First-principles data

formula; symmetry; case; theory; remark; result; measured
fluorite CdF2; -; uniaxial ε_[110] = -4.5%, ε⊥ = 0; PBEsol+SOC; -; calculated band gap 3.02 eV; unstrained CdF2 (Fm-3m): band gap = 8.0 eV (approximate value)
Mg2SiSe6S; -; nanosheet, -1.5% equibiaxial in-plane strain; PW91; doubtful: the cells may differ in a second way, such as a distortion that only some of them made, so their differences needn't come from the stated change; ionization energy 5.97 eV; -
ordered Ge0.75Si1.25C; Pm; -; r2SCAN; -; "lattice constant a 4.872 Å; lattice constant b 3.001 Å; lattice constant c 11.18 Å; density 4.132 g/cm³; mean distance to the nearest neighbour 1.933 Å; β of the conventional cell 92.29 °"; -
AgAu3Pd4; C2/m; -; PBE; -; volume 16.5 Å³ per atom; -
MgZn2O3; Imm2; +1.6% biaxial strain in the (001) plane, other dimensions held; LDA; -; calculated band gap 1.61 eV; MgZn2O3 (alloy, P63mc): band gap = 3.99 eV (film, optical transmission)
V3As2Se3; P-62m; -; PBEsol; not the ground state; "density of states within about 0.2 eV of the Fermi level 0.782 states/eV per atom; spin polarisation near the Fermi level 37.98 %; largest spin moment on one atom 0.920 μB"; -
YLaO3; P3m1; P = 5 GPa; PBEsol; -; "lattice constant a 3.753 Å; lattice constant c 5.781 Å; density 6.494 g/cm³; mean distance to the nearest neighbour 2.288 Å; shortest distance from Y to its first shell of neighbours 2.184 Å; longest distance from Y to its first shell of neighbours 2.213 Å"; -
hcp Fe; -; +0.75% (10-10) biaxial strain; LDA; doubtful; "density of states within about 0.2 eV of the Fermi level 1.278 states/eV per atom; mean Fermi velocity 3.606 10⁵ m/s"; -
PbSrHf2O6; P-6m2; -; LAK; doubtful; hole mass (harmonic mean over directions) 1.637 m_e; -
ordered Mg0.25Zn0.75O; P3m1; +1.2% (0001) biaxial strain; PBE0+D3(BJ); -; calculated smallest direct gap 3.526 eV; Mg0.25Zn0.75O (alloy, P63mc): band gap = 3.83 eV (film, optical absorption)
GaAlO3; Cm; +1.5% biaxial strain in the (001) plane, other dimensions held; PBEsol; -; "mean distance to the nearest neighbour 1.839 Å; shortest distance from O to its first shell of neighbours 1.784 Å; longest distance from O to its first shell of neighbours 2.072 Å"; -
BC2N; P2221; at 6 GPa; MS2; -; calculated band gap 2.73 eV; BC2N (phase not stated) at ambient pressure: band gap = 2.0 eV
h-BN-type MgO; -; uniaxial ε_[0001] = +2.25%, ε⊥ = 0; AM05; -; "energy relative to the unstrained cell 4.042 meV/atom; uniaxial stress, positive in tension 4.884 GPa"; -
Al4PtCoCu2; Cmmm; +2% (100) biaxial strain; MACE-MPA-0 (machine-learned potential); doubtful: it relaxed to a cell whose proportions differ from the given one's by over 8%; volume 13.1 Å³ per atom; -
NbWO4; Cmmm; -; PBEsol; -; density of states within about 0.2 eV of the Fermi level 0.473 states/eV per atom; -
Co3Rh3W2; Amm2; ε_[001] = +3%, uniaxial; PBEsol; -; magnetic moment 0.18 μB per atom; -